ZrMo2IrSi4 (space group Pm, monoclinic) / DFT-LDA (remark: doubtful: it includes the strain energy of another functional's geometry) / E_f: -0.43 eV/atom
ordered Ba0.5Ca0.5ZrO3 (space group Pm, monoclinic) / SevenNet-l3i5 (machine-learned potential) / K0: 124 GPa
SnS (space group Cmce, orthorhombic) / DFT-LDA / V/N: 23.6 Å³ per atom [measured: SnS (Pnma): volume 24.31 Å³/atom (diffraction)]
YScInN3 (space group P3m1, trigonal) / r²SCAN (remark: doubtful: it includes the strain energy of another functional's geometry) / E_f: -1.32 eV/atom
ReO3-type WO3 / PET-MAD-S 1.6 (machine-learned potential) / K0: 221 GPa [measured: WO3 (P21/c): bulk modulus 27 GPa]
ordered PbZr0.5Hf0.5O3 (space group Pmm2, orthorhombic) / GGA-PBE / electron effective mass m*: 0.35 m_e
Cs2Fe3TiF12 (space group C2/m, monoclinic) / PBE+U / highest spin moment of any atom: 3.780 Bohr magnetons
ordered BaZr0.5Ti0.5O3 (space group P4/mmm, tetragonal), uniaxial [110] strain of +2%, laterally clamped / GGA-PBE / calculated minimum direct band gap: 1.901 eV
Ga3P2As (space group P3m1), +1.5% shear strain between [11-20] and [0001] / PBE+D3(BJ) / calculated band-gap energy: 1.28 eV
ordered PbHf0.5Ti0.5O3 (space group I4mm, tetragonal), pressure: 7.5 GPa / r²SCAN / calculated band-gap energy: 2.66 eV
CaPbTi2O6 (space group Pmm2) / PBE+U (remark: doubtful) / directionally averaged hole effective mass (harmonic mean): 1.380 m_e
Mg3PAs (space group Pmm2, orthorhombic), (001)-plane biaxial strain: +3%, cell clamped out of plane / PBE+D3 / calculated band-gap energy: 0.92 eV
ScTaO4 (space group P-4m2) / GGA-PBE / V/N: 10.8 Å³ per atom
Cd3SeTe2 (space group Cm, monoclinic), Cm chemical order, 44% hetero-pairs / revTPSS (remark: doubtful: it includes the strain energy of another functional's geometry) / energy relative to the Cm ordering with 39% unlike pairs: 2.981 meV per atom
Zr4Co7Ge6 (space group Im-3m), -1.6% biaxial strain in the (001) plane / PET-OMat-S (machine-learned potential) / V/N: 14.2 Å³ per atom
B3SbP4 (space group P-4m2) / GGA-PBEsol / E_f: -0.13 eV/atom
SnPbGe2Si16 (space group Pm, monoclinic), (001) plane strained biaxially by +4.5% / HSEsol (remark: doubtful: the step to a band edge, which was taken from another method's bands, may not hold here) / calculated band-gap energy: 0.00 eV
calcite-type ScBO3 / HSE / calculated band-gap energy: 6.22 eV
BaLaGaO4 (space group I4mm, tetragonal), -3% uniaxial deformation along [001] / HSE06@PBE / calculated minimum direct band gap: 5.154 eV
ordered Hg0.5Mg0.5S (space group P3m1, trigonal) / MACE-MPA-0 (machine-learned potential) / Voigt–Reuss–Hill shear modulus: 14.72 GPa / polycrystalline Young's modulus (Hill): 40.25 GPa / C11: 73.28 GPa / C12: 44.76 GPa / C13: 34.19 GPa / C33: 83.02 GPa
ordered Sn0.5Ge0.25Si0.25O2 (space group Cmm2, orthorhombic) / rigid-ion Morse (force field) / K0: 248 GPa
WSSe (space group Cm, monoclinic), +3% uniaxial deformation along [010] / PBE+D3(BJ) / electron effective mass m*: 0.51 m_e
KBa2PCl2 (space group P-6m2, hexagonal) / PET-OMat-S (machine-learned potential) / E_f: -1.77 eV/atom
ordered MgSn0.5Ge0.5O3 (space group R3, rhombohedral), (11-20) plane strained biaxially by +1% / PBE+D3(BJ) / V/N: 10.9 Å³ per atom